First-principles data

monoclinic GeSi2O6 (space group C2), -1% strain applied along the [001] axis / GGA-PBEsol (remark: doubtful) / hole effective mass (harmonic mean over directions) 3.268 m_e
trigonal tellurium / PET-OMat-S+D3(BJ) (machine-learned potential) / elastic stiffness c44 37.35 GPa / Hill-averaged Poisson ratio 0.327 / longitudinal acoustic velocity (polycrystalline average) 2.846 km s⁻¹ / polycrystalline transverse sound velocity 1.443 km s⁻¹ / θD from elastic constants 150.5 K; vs lab value: C44 = 31.8 GPa (single crystal), Poisson's ratio = 0.33 (hexagonal), longitudinal speed of sound = 2610 m/s (hexagonal, 293 K), transverse speed of sound = 1.41 km/s (polycrystal, 98% dense, ultrasonic pulse-echo), Debye temperature = 152 K (calorimetric, low-temperature limit)